DFT results

With PBEsol, we obtain for CaLaInSn (F-43m) an average volume per atom of 28.5 Å3/atom.
With HSE12s, we obtain for PtPd2 (P-3m1) (+2% biaxial strain in the (0001) plane) an average volume per atom of 15.1 Å3/atom.
Calculations on Ta2O5 (Pmmn) (-1.6% biaxial strain in the (100) plane) with r²SCAN+rVV10 yield an average volume per atom of 13.5 Å3/atom. In the lab, unstrained Ta2O5 (Pmmm) shows a volume of 12.73 Å³/atom (diffraction).
With MACE-MPA-0 (machine-learned potential), we obtain for Y<sub>2</sub>S (P4/nmm) an average volume per atom of 25.8 Å3/atom.
With r2SCAN, we obtain for AgAl<sub>5</sub> (C2/m) an average volume per atom of 16.3 Å3/atom.
With r2SCAN, we obtain for Ba<sub>3</sub>CoO<sub>6</sub> (C2/m) an average volume per atom of 15.8 Å3/atom.
Calculations on YAgTe<sub>2</sub> (P2<sub>1</sub>2<sub>1</sub>2<sub>1</sub>) with MACE-MPA-0+D3(BJ) (machine-learned potential) yield an average volume per atom of 28.4 Å3/atom.
With HSE06, we obtain for Cu5Si (P-62m) (-1% uniaxial strain along [11-20]) an average volume per atom of 11.9 Å3/atom.
Calculations on AlN (P42/mnm) with vdW-DF3-opt2 yield an average volume per atom of 11.0 Å3/atom. Measurements on AlN (P63mc) find a volume of 10.43 Å³/atom (diffraction).
With SevenNet-l3i5 (machine-learned potential), we obtain for CdHe<sub>2</sub>TiF<sub>6</sub> (Fm-3m) an average volume per atom of 14.1 Å3/atom.
With r2SCAN, we obtain for LiBa<sub>2</sub>AgBi<sub>2</sub> (P-6m2) an average volume per atom of 33.4 Å3/atom.
With HISS, we obtain for HfSi (Cmcm) an average volume per atom of 16.8 Å3/atom. When HfSi (Pnma) is measured, the volume is 16.97 Å³/atom (diffraction).
Calculations on CrNb<sub>2</sub>CN<sub>2</sub> (Immm) with HSE06 yield an average volume per atom of 10.2 Å3/atom.
With mBEEF, we obtain for Ga<sub>3</sub>SnCN<sub>3</sub> (Pm) an average volume per atom of 12.6 Å3/atom.
With rSCAN, we obtain for Co<sub>2</sub>AlSi<sub>2</sub> (P-3m1) an average volume per atom of 12.1 Å3/atom.
Calculations on NiGaP (F-43m) with r2SCAN yield an average volume per atom of 13.9 Å3/atom.